As measured, ZnGeAs2 (I-42d) has a volume of 22.40 Å³/atom (diffraction). According to r2SCAN+rVV10, chalcopyrite ZnGeAs₂ has a volume of 22 Å³ per atom.